formula & space group & case & theory & remark & result & expt. \\
\hline
ordered PbHgS$_{1.5}$Se$_{0.5}$ & P3m1, #156 & P = 1.5 GPa & PBEsol & - & volume per atom 29.5 Å^3/atom & - \\
AlNi$_{6}$Ru & P4/mmm, #123 & - & revPBE & - & D(E) averaged from about 0.2 eV below to about 0.2 eV above E$_{F}$ 1.031 states/eV per atom; spin polarization P close to the Fermi level -24.32 %; largest local spin magnetic moment μ$_{spin}$ 1.241 Bohr magnetons & - \\
SnZn2S3 & I4/mmm & - & PET-MAD-S 1.6 (machine-learned potential) & - & volume per atom 19.0 Å^3/atom & - \\
Ba2ZnSb2 & Ibam & +0.5% biaxial strain in the (001) plane & PBE & - & elastic strain energy 0.449 meV per atom; ⟨σ$_{∥}$⟩ (tension positive) 0.394 GPa & - \\
ordered SnS$_{0.5}$Te$_{0.25}$Se$_{0.25}$ & Pm, #6 & at the lattice parameters of Ge$_{4}$S$_{2}$TeSe & optB88-vdW & - & electronic DOS g(E$_{F}$) 0.034 states/eV per atom & - \\
Hf3Zr2S10 & P-3m1 & +4.5% shear strain between [1-100] and [11-20] & HSE06@PBE & - & theoretical min. direct gap 2.362 eV & - \\
tetradymite-type Sb2SeTe2 & R-3m & +1.5% uniaxial strain along [11-20] & PET-MAD-S 1.6+D3(BJ) (machine-learned potential) & without LO-TO splitting & maximum zone-center phonon frequency (no LO-TO splitting) 182 cm-1 & unstrained Sb2SeTe2 (rhombohedral tetradymite-type, R-3m): highest zone-centre phonon 168 cm⁻¹ (300 K, polarised micro-Raman) \\
Cu2AsCl & P-6m2 & at 4 GPa & LDA & - & theoretical energy gap 0.00 eV & - \\